First-principles data

At the PET-OMat-S (machine-learned potential) level, Sn4HgPbS2Te4 (space group Cm, #8) shows a cell volume per atom of 32.0 Å³/atom.
According to r²SCAN, ordered In0.25Al0.75As0.25Sb0.75 (space group Cm, #8) (at 1 GPa) has a cell volume per atom of 28.5 Å³/atom.
At the HSE06 level, Pd5Sn (space group C2/m, #12) (biaxially strained by +1.5% in the (010) plane) shows a calculated band gap of 0.00 eV.
According to HISS, Sn3Ge5 (space group P-4m2) (-0.75% biaxial strain in the (110) plane) (remark: doubtful) has a calculated band gap of 0.35 eV.
According to PET-MAD-S 1.6+D3(BJ) (machine-learned potential), In2GaAl2As5 (space group Imm2) has a cell volume per atom of 24.6 Å³/atom.
According to r²SCAN, Ti3N (space group R-3c) has a cell volume per atom of 13.8 Å³/atom.
According to PBEsol, InGa2BSb4 (space group Pm, #6) (biaxially strained by +3% in the (001) plane) has a lowest optical phonon frequency at Γ (imaginary shown as negative) of 35.93 cm⁻¹.
At the HSE03 level, RbCu3SSe (space group P3m1, #156) shows a cell volume per atom of 27.8 Å³/atom.
According to rVV10, Te4AsP3I4 (space group P3m1, #156) has an enthalpy of formation of -0.17 eV atom⁻¹.
At the SevenNet-l3i5 (machine-learned potential) level, MgCd5Te6 (space group C222, #21) (+3% [010]/[001] shear strain) shows a lowest optical phonon frequency at Γ (imaginary shown as negative) of 28.21 cm⁻¹.
According to PBEsol+DMFT, Sb2CrO2Se3 (space group I4/mmm, #139) has a largest long-lived d-shell local moment in the paramagnetic state of 3.567 Bohr magnetons and a largest instantaneous d-electron local moment of 3.760 Bohr magnetons.
According to r²SCAN, K2Na2SiO4 (space group C2/m) (remark: doubtful) has a reciprocal of the direction-averaged inverse hole effective mass of 1.075 m_e.
According to LDA, Hg2Zn2SeTe3 (space group P-4m2) has a bulk modulus B of 54 GPa.
According to r²SCAN+SOC, Sc2Se2Te (space group Immm) has an enthalpy of formation of -1.78 eV atom⁻¹.
At the SOGGA level, CoMnO3 (space group R3, #146) shows a cell volume per atom of 8.6 Å³/atom.
At the PBEsol level, ordered In0.25Ga0.25Al0.5P0.5Sb0.5 (space group P2, #3) (remark: doubtful: the gap is so narrow that the bands may be inverted) shows a conduction-band effective mass of 0.10 m_e.
At the r²SCAN level, LaAuSn (space group F-43m, #216) shows a unit-cell parameter a of 6.965 angstrom, a density ρ of 8.938 g/cm^3 and an average nearest-neighbor distance of 3.016 angstrom.
According to PBEsol, ZrZnAg (space group P4/nmm) has an enthalpy of formation of -0.13 eV atom⁻¹.
At the vdW-DF2 level, Na2IrNi (space group R3m, #160) shows a magnetic moment of 0.26 μB per atom.
At the r²SCAN level, LaYCN2O2 (space group P3m1, #156) (at 10 GPa) shows a lowest optical phonon frequency at Γ (imaginary shown as negative) of 100.3 cm⁻¹.
According to HSE06, LiIn2SbTe2 (space group I-4m2, #119) has a calculated band gap of 1.11 eV.
At the PET-MAD-S 1.6+D3(BJ) (machine-learned potential) level, BaLuO2Cl (space group P4mm, #99) shows a lowest optical phonon frequency at Γ (imaginary shown as negative) of 105.8 cm⁻¹, an isotropic average of the lattice thermal conductivity tensor at 300 K of 7.974 W/mK, a κ_ph(300 K) perpendicular to the c axis of 10.89 W/mK, a κ_L,c(300 K) of 2.147 W/mK and an isotropic average of the lattice thermal conductivity tensor at 300 K in the absence of isotopic disorder of 8.004 W/mK.
According to r²SCAN, Ag4Sn2SeS3Te2 (space group P1) has an enthalpy of formation of -0.25 eV atom⁻¹.
According to HSE06, A15 V3Au (remark: doubtful: it includes the strain energy of another functional's geometry) has an enthalpy of formation of -0.05 eV atom⁻¹.
At the HSE06 level, ordered Cs0.5Rb0.5NaZrO3 (space group Amm2, #38) shows an enthalpy of formation of -2.56 eV atom⁻¹.
In experiments on Li3Sb (Fm-3m), the smallest direct gap is 3.1 eV (film, optical). At the PBEsol level, hexagonal Li3Sb shows a calculated direct gap E_g,dir of 1.838 eV.
At the PBEsol level, ordered Ba0.5Ca0.5ZnGe (space group P-3m1, #164) shows a bulk modulus B of 49 GPa.
Experimentally, BaCu2GeS4 (P3121) at ambient pressure has a band gap of 2.47 eV (powder). At the HSE06 level, BaCu2GeS4 (space group P3121, #152) (at 3 GPa) shows a calculated direct gap E_g,dir of 2.637 eV.
According to SevenNet-0 (machine-learned potential), TiRu2 (space group Fd-3m, #227) has a G_VRH of 19.69 GPa, an E_VRH of 57.10 GPa, an elastic stiffness c11 of 201.2 GPa, an elastic stiffness c12 of 183.7 GPa, an elastic stiffness c44 of 33.49 GPa and a Hill-averaged Poisson ratio of 0.450.
According to r²SCAN+D4, Cd2Hg2ZnS5 (space group R3m) (+1.5% biaxial strain in the (0001) plane, other dimensions held) has a calculated direct gap E_g,dir of 0.572 eV.
According to PBEsol, PdAu2Sn4 (space group R-3m) (+1% uniaxial strain along [0001]) has a density of states within about 0.2 eV of the Fermi energy of 0.420 states/eV per atom, a total energy per atom referenced to zero strain of 0.452 meV atom⁻¹ and an applied uniaxial stress (σ > 0 for tension) of 0.655 GPa.
Measurements on unstrained Co2Si (Pnma) find a volume of 10.89 Å³/atom (diffraction). At the OFR2 level, Co2Si (space group Fm-3m, #225) (biaxially strained by -1% in the (001) plane) shows a cell volume per atom of 11.7 Å³/atom.